Computed values

| Crystal | Space group | experimental value | Method | Bulk modulus [GPa] |
|---|---|---|---|---|
| YPdTl | P-62m, #189 | - | r2SCAN meta-GGA | 92 |
| Y2ReO5 | P4/n, #85 | - | r2SCAN meta-GGA | 148 |
| double perovskite strontium aluminum niobate | - | - | r2SCAN meta-GGA | 184 |
| NaLa5Te8 | I-4, #82 | - | r2SCAN meta-GGA | 46 |
| Hf5N2 | R-3m, #166 | - | r2SCAN meta-GGA | 169 |
| chalcopyrite zinc germanium arsenide | - | - | r2SCAN meta-GGA | 70 |
| B1 calcium oxide | - | bulk modulus 113 GPa | r2SCAN+U | 117 |
| Co2ZnGa | I4/mmm, #139 | - | r2SCAN meta-GGA | 143 |
| 2H-tungsten diselenide | P63/mmc, #194 | bulk modulus 72 GPa | r2SCAN+rVV10 | 52 |
| LuRhO3 | Pnma | - | r2SCAN meta-GGA | 211 |
| Li2Mn3Si2O8 | P1, #1 | - | r2SCAN+U | 75 |
| MgZnSnO4 | P4122 | - | r2SCAN meta-GGA | 156 |